{"compound": "BaSrRhSn", "space_group": "R3m", "method": "PBEsol+DMFT", "theoretical electronic band gap [eV]": 0.00}
{"compound": "C16H12O2", "space_group": "P21/c", "method": "HSE06+D3", "theoretical electronic band gap [eV]": 2.81}
{"compound": "Pb2STe", "space_group": "Cmmm", "method": "r²SCANh", "theoretical electronic band gap [eV]": 1.00}
{"compound": "Au2PbSb", "space_group": "P4/mmm", "system": "keeping the Au2SnSb lattice", "method": "PBEsol", "mean density of states in a window of roughly ±0.2 eV centred on EF [states/eV per atom]": 0.426, "⟨vF⟩ [10⁵ m/s]": 11.49}
{"compound": "TiAuAl", "space_group": "P63/mmc", "system": "under biaxial strain of -1.5% in the (10-10) plane", "method": "HSE06", "theoretical electronic band gap [eV]": 0.00}
{"compound": "Ca2NbN3", "space_group": "C2/c", "system": "under biaxial strain of -2% in the (010) plane", "method": "r2SCAN", "longest Nb bond length in the first coordination shell [angstrom]": 2.011, "strain along the (010) plane normal [%]": 1.329}
{"compound": "Li3VO4 (lithium orthovanadate)", "space_group": "P2/c", "system": "uniaxially strained by -3% along [010], zero transverse strain", "method": "PBEsol", "electron effective mass m* [m₀]": 3.32}
{"compound": "Ru3Co2Rh3", "space_group": "Pmm2", "system": "at a pressure of 5 GPa", "method": "PBEsol", "longest Ru bond length in the first coordination shell [angstrom]": 2.652, "change in cell volume [%]": -1.617}
{"compound": "C22H10Cl4N2", "space_group": "P-1", "method": "PET-OMat-S+D3(BJ) (machine-learned potential)", "V/N [Å3/atom]": 12.3, "observed": "volume = 12.57 Å³/atom (174 K, diffraction)"}
{"compound": "Al5As3Se3", "space_group": "Pmm2", "system": "at a pressure of 2 GPa", "method": "PBEsol", "V/N [Å3/atom]": 23.0}
{"compound": "Ca2HfTiO6", "space_group": "I4/m", "system": "at a pressure of 3 GPa", "method": "PBEsol", "remark": "doubtful", "reciprocal of the direction-averaged inverse hole effective mass [m₀]": 0.704}
{"compound": "DyFe3B2", "space_group": "P6/mmm", "system": "sheared by +6.75% between the [11-20] and [0001] axes", "method": "r2SCAN", "remark": "doubtful: a reported test of magnetic order or of stability may not show what is said of it", "magnetic moment [μB per atom]": 1.51}
{"compound": "VReFe4", "space_group": "F-43m", "system": "biaxially strained by +2% in the (001) plane, cell otherwise fixed", "method": "r2SCAN", "remark": "doubtful", "magnetic moment [μB per atom]": 1.66}
{"compound": "Au2ClF3", "space_group": "P-1", "method": "rVV10", "remark": "doubtful", "E − E(C2 order, 50% unlike pairs) [meV/atom]": -26.58}
{"compound": "HfZr3Ni2Ge2Si2", "space_group": "Cm", "system": "at a pressure of 2.5 GPa", "method": "PBEsol", "V/N [Å3/atom]": 15.7}
{"compound": "TiPt7", "space_group": "I4/mmm", "method": "EAM (force field)", "V/N [Å3/atom]": 15.3}
{"compound": "Au5FCl4", "space_group": "I4/mmm", "method": "r2SCAN", "V/N [Å3/atom]": 27.7}
{"compound": "In2CuAu3Sn3", "space_group": "P3m1", "method": "HSE06", "theoretical electronic band gap [eV]": 0.00}
{"compound": "Rb2PbBr4", "space_group": "C2/m", "method": "HSE06", "V/N [Å3/atom]": 39.4}
{"compound": "Y3P2", "space_group": "R-3m", "method": "HSE06", "mean density of states in a window of roughly ±0.2 eV centred on EF [states/eV per atom]": 0.580}
{"compound": "Yb2O2S (ytterbium oxysulfide)", "space_group": "P-3m1", "system": "at a pressure of 3 GPa", "method": "r²SCAN-L", "remark": "4f levels left out", "reciprocal of the direction-averaged inverse hole effective mass [m₀]": 1.010}
{"compound": "MnPt6Zn", "space_group": "P4/mmm", "method": "PBEsol", "mean density of states in a window of roughly ±0.2 eV centred on EF [states/eV per atom]": 0.769, "DOS spin polarization near EF [%]": 17.96, "maximum local spin moment [μB]": 3.591}
{"compound": "KMg4PAs2", "space_group": "P4/mmm", "method": "LDA", "theoretical electronic band gap [eV]": 1.07}
{"compound": "Al4SiO8", "space_group": "C2/m", "system": "under biaxial strain of -1.2% in the (001) plane", "method": "r2SCAN", "V/N [Å3/atom]": 9.3}